Simulation summary

* La$_{3}$W$_{2}$N$_{6}$ (space group I4/mmm), (101) facet, 7.8 Å slab: r2SCAN+SOC calculated band gap 0.00 eV
* CaRuNiSi$_{2}$ (space group I$\bar{4}$m2): DFT-HSE06 density of states within about 0.2 eV of the Fermi level 0.248 states/eV per atom
* ScCo$_{6}$Ge$_{4}$Si$_{2}$ (space group P6/mmm), (10$\bar{1}$1) facet, 11.2 Å slab: DFT-r2SCAN work function 4.93 eV
* ZnO (space group Pnma), (100) facet, 8.5 Å slab: r2SCAN-L (remark: doubtful: it includes the strain energy of another functional's geometry) surface energy 0.75 J/m²
* HfTiPt$_{2}$Se$_{8}$ (space group P2/m), neutral Va$_{Pt}$ (site 1 of 2), 24-atom supercell: MS-B86bl density of states within about 0.4 eV of the Fermi level 0.310 states/eV per atom
* post-perovskite MgGeO$_{3}$, Nb$_{Mg}$, 1/6 substitution: WC (remark: doubtful: the moment doesn't fit the electron count, so bands are partly filled on this k-mesh) calculated widest gap near the Fermi level 2.177 eV, calculated gap between filled and empty levels 0.000 eV [experiment: undoped MgGeO3 (Pbca): optical gap = 5.68 eV (polycrystal, 295 K, diffuse reflectance)]
* Cu2FeSnS4 (space group I-42m), (100) surface, 13.5 Å film: DFT-PBEsol (remark: not the ground state) surface energy 0.80 J/m²
* monazite LaPO$_{4}$, N$_{O}$ (site 2 of 4), 1/16 substitution: HISS calculated gap between filled and empty levels 3.826 eV, net spin moment of the cell 1 μB, largest spin moment on one atom 0.576 μB
* CaMnOS (space group Cmc2$_{1}$), (100) facet, 3.7 Å slab: DFT-PBEsol (remark: not the ground state; doubtful: the cells may differ in a second way, such as a distortion that only some of them made, so their differences needn't come from the stated change) electron affinity 3.02 eV
* LaCu2GaGe (space group P4/nmm), Al substituting for Ga, 12.5% Al: DFT-r2SCAN lattice constant a 4.221 Å, lattice constant c 10.16 Å, mean distance from the doped site to its 4 nearest neighbours 2.498 Å, change in volume per atom 0.071 %
* W2Mo2CrC5 (space group Amm2): DFT-HSE06 density of states within about 0.4 eV of the Fermi level 0.150 states/eV per atom
* PtNiSb$_{4}$ (space group P2/m), (110) facet, 6.3 Å slab: PBEsol+DMFT largest lasting moment of a d shell in the paramagnet 0.000 μB, largest instantaneous moment of a d shell 0.955 μB